DFT results

[r2SCAN meta-GGA] Pt₂CuZn (#123), Li substitutional on Cu, substitution level 1/8: a = 3.971 Å, unit cell dimension c = 3.493 Å, average distance from the dopant site to its 12 nearest neighbors = 2.695 Å, relative change in mean atomic volume = -0.176 %
[r2SCAN+rVV10] W₃MoSe₃Te₅ (#156), Nb substitutional on W (next to 6 Se), substitution level 1/9: a = 3.461 Å, unit cell dimension c = 27.55 Å, average distance from the dopant site to its 6 nearest neighbors = 2.607 Å, relative change in mean atomic volume = 0.562 %
[r2SCAN+rVV10] Ti2ZrMoSe8 (C2/m): a = 12.31 Å, length of lattice vector b = 7.161 Å, unit cell dimension c = 6.200 Å, ρ = 5.557 g/cm³, nearest-neighbor distance averaged over all atoms = 2.568 Å, conventional unit-cell parameter β = 90.23 degrees
[DFT (PBEsol)] Mn₅Al₈ (#160), Cd substitutional on Al (next to 9 Al and 3 Mn), substitution level 1/16 (remark: doubtful): a = 12.64 Å, unit cell dimension c = 7.685 Å, average distance from the dopant site to its 12 nearest neighbors = 2.673 Å, relative change in mean atomic volume = 3.740 %
[DFT (PBEsol)] RbAgF2 (R-3m): a = 4.096 Å, unit cell dimension c = 20.55 Å, ρ = 3.859 g/cm³, nearest-neighbor distance averaged over all atoms = 2.199 Å, shortest interatomic distance d_min = 2.014 Å
[r2SCAN meta-GGA] Mo6IrCu (Pm-3), Li substituting for Cu, 1 in 4: a = 4.930 Å, average distance from the dopant site to its 12 nearest neighbors = 2.758 Å, relative change in mean atomic volume = 0.035 %
[DFT (PBEsol)] Ba3SrRu2O9 (P-3m1): a = 5.801 Å, unit cell dimension c = 7.264 Å
[HSE06 hybrid DFT] Y6NiI10 (P-1): a = 7.680 Å, length of lattice vector b = 9.616 Å, unit cell dimension c = 9.642 Å [observed: a = 7.57 Å (single crystal, 293 K, single-crystal X-ray diffraction, on the paper's own axes)]
[r2SCAN meta-GGA] TiTaAlC (#187), N substitutional on C, substitution level 1/8: a = 3.048 Å, unit cell dimension c = 13.85 Å, average distance from the dopant site to its 6 nearest neighbors = 2.134 Å, relative change in mean atomic volume = -0.539 %
[r2SCAN meta-GGA] wolframite-type ScNbO₄, Y substitutional on Nb, substitution level 1/4: a = 4.898 Å, length of lattice vector b = 5.751 Å, unit cell dimension c = 5.207 Å, average distance from the dopant site to its 6 nearest neighbors = 2.244 Å, relative change in mean atomic volume = 4.580 %
[r2SCAN meta-GGA] BaIn₂Ga₂ (#139): a = 4.785 Å, unit cell dimension c = 11.33 Å, ρ = 6.481 g/cm³, nearest-neighbor distance averaged over all atoms = 2.887 Å, shortest interatomic distance d_min = 2.555 Å
[r2SCAN meta-GGA] Hf₂ZnC (#166): a = 3.262 Å, unit cell dimension c = 20.83 Å, ρ = 11.27 g/cm³, nearest-neighbor distance averaged over all atoms = 2.427 Å, shortest interatomic distance d_min = 2.269 Å
[r2SCAN meta-GGA] CaCu₆O₈ (#225), Cl substitutional on O, substitution level 1/32: a = 9.217 Å, average distance from the dopant site to its 3 nearest neighbors = 2.179 Å, relative change in mean atomic volume = 2.265 %
[r2SCAN meta-GGA] Ti₂AlN (#194), Li substitutional on Ti, substitution level 1/16: a = 2.980 Å, unit cell dimension c = 13.60 Å, average distance from the dopant site to its 3 nearest neighbors = 2.101 Å, relative change in mean atomic volume = 0.076 %
[r2SCAN meta-GGA] NbAs₂ (#12): a = 9.372 Å, length of lattice vector b = 3.420 Å, unit cell dimension c = 7.846 Å [observed: a = 9.402, b = 3.395, c = 7.821 Å (powder X-ray diffraction, on the paper's own axes)]
[r2SCAN+D3(BJ)] TiSn₃SSe₇ (#6), Sb substitutional on Se (site 3 of 7), substitution level 1/14: a = 6.633 Å, length of lattice vector b = 3.808 Å, unit cell dimension c = 12.20 Å, relative change in mean atomic volume = 2.767 %
[DFT (PBEsol)] LiFeAs₂O₇ (#5): a = 6.664 Å, length of lattice vector b = 8.336 Å, unit cell dimension c = 4.789 Å
[r2SCAN meta-GGA] Nb4AlC3 (P63/mmc), O substituting for C (site 1 of 2), 16.7% O: a = 3.151 Å, unit cell dimension c = 24.33 Å, average distance from the dopant site to its 6 nearest neighbors = 2.373 Å, relative change in mean atomic volume = 0.781 %
[HSE06 hybrid DFT] fergusonite LaNbO₄ (#15), Sc substitutional on La, Sc doping level: 12.5%: a = 7.292 Å, length of lattice vector b = 11.45 Å, unit cell dimension c = 5.185 Å, average distance from the dopant site to its 8 nearest neighbors = 2.321 Å, relative change in mean atomic volume = -2.990 %
[r2SCAN meta-GGA] BaHOI (Pnma), Y substituting for Ba, 1 in 8: a = 8.053 Å, length of lattice vector b = 4.485 Å, unit cell dimension c = 11.03 Å, average distance from the dopant site to its 3 nearest neighbors = 2.264 Å, relative change in mean atomic volume = -2.165 %
[DFT (PBEsol)] GdTl₉Te₆ (#87): a = 8.782 Å, unit cell dimension c = 13.02 Å [observed: a = 8.87, c = 13.027 Å (polycrystal, powder X-ray diffraction)]
[r2SCAN meta-GGA] ZrNi₂Si₂ (#139), Ru substitutional on Si, substitution level 1/10: a = 3.739 Å, unit cell dimension c = 9.833 Å, average distance from the dopant site to its 5 nearest neighbors = 2.412 Å, relative change in mean atomic volume = 1.369 %
[HSE06 hybrid DFT] anti-bixbyite Mg₃N₂, Pb substitutional on Mg, substitution level 1/24: a = 10.01 Å, average distance from the dopant site to its 4 nearest neighbors = 2.396 Å, relative change in mean atomic volume = 2.860 %
[r2SCAN meta-GGA] CaZnIn₅ (#123): a = 4.830 Å, unit cell dimension c = 7.469 Å